First-principles data

GGA-PBEsol run on alpha-CaB4O7 finished: average volume per atom = 9.9 Å^3/atom
r²SCAN run on CdI2-type VCl2 [P-3m1] finished: average volume per atom = 22.5 Å^3/atom
optB86b-vdW run on GdPdBi [F-43m] finished: average volume per atom = 25.2 Å^3/atom
vdW-DF3-opt2 run on H3PO4 [P2_1/c] finished: average volume per atom = 9.7 Å^3/atom [measured: volume = 9.12 Å³/atom (295 K, diffraction)]
vdW-DF-cx run on Cu2ZnSnS4 [I-4] finished: average volume per atom = 19.7 Å^3/atom [measured: volume = 20.02 Å³/atom (293 K, diffraction)]
vdW-DF3-opt2 run on gadolinium silicide (Gd5Si3) [P6_3/mcm] finished: average volume per atom = 25.0 Å^3/atom [measured: volume = 25.19 Å³/atom (diffraction)]
optB86b-vdW run on C40 NbSi2 finished: average volume per atom = 14.7 Å^3/atom [measured: volume = 14.60 Å³/atom (diffraction)]
BEEF-vdW run on sodium manganese fluoride (NaMnF3) [Pnma] finished: average volume per atom = 13.6 Å^3/atom [measured: volume = 12.76 Å³/atom (diffraction)]